When Nb2Ti3S2Se8 (No. 156) is calculated with rev-vdW-DF2, the volume is 21 Å³/atom.
When ZrSeS (No. 115) is calculated with PET-MAD-S 1.6 (machine-learned potential), the volume is 25 Å³/atom.
When WCr2PtP (P4/mmm) is calculated with MACE-MPA-0 (machine-learned potential), the volume is 15 Å³/atom.
When FeAl (Pm-3m) is calculated with r2SCAN meta-GGA, the volume is 12 Å³/atom. In the lab, it shows a volume of 12.32 Å³/atom (diffraction).
When GaSiO3 (No. 162) is calculated with BLYP, the volume is 12 Å³/atom.
We ran TPSS on SrAgTeBr (No. 129) and found that its volume is 28 Å³/atom.
When the lead niobium oxide Pb3Nb2O8 (No. 166) is calculated with GGA-PBEsol, the volume is 16 Å³/atom.
When CsRbMgCrH6 (No. 156) (magnetic moments reversed on every other (10-10) plane) is calculated with GGA-PBEsol, the volume is 16 Å³/atom.
When LaSnSbO6 (No. 162) is calculated with r2SCAN meta-GGA, the volume is 14 Å³/atom.
We ran DFT-LDA on MnFe2Si (Fm-3m) (-1% biaxial strain in the (001) plane) and found that its volume is 10 Å³/atom. Measurements on unstrained MnFe2Si (Fm-3m) find a volume of 10.92 Å³/atom (diffraction).
We ran HSE06+D3(BJ) on ZrTaReMoS8 (No. 25) and found that its volume is 18 Å³/atom.
We ran GGA-PBEsol on Mn5Pt4Au (P4/mmm) (no spin) and found that its volume is 13 Å³/atom.
We ran r2SCAN+D3(BJ) on Bi3Se3O2 (No. 139) and found that its volume is 23 Å³/atom.
We ran GAM on Pb2CuO2ClBr (No. 107) and found that its volume is 21 Å³/atom.
We ran PET-OMat-S (machine-learned potential) on intermetallic Co2Mg3 (No. 164) and found that its volume is 17 Å³/atom.
We ran HSE06 hybrid DFT on the zirconium tantalum carbide ZrTa7C4 (No. 6) and found that its volume is 14 Å³/atom.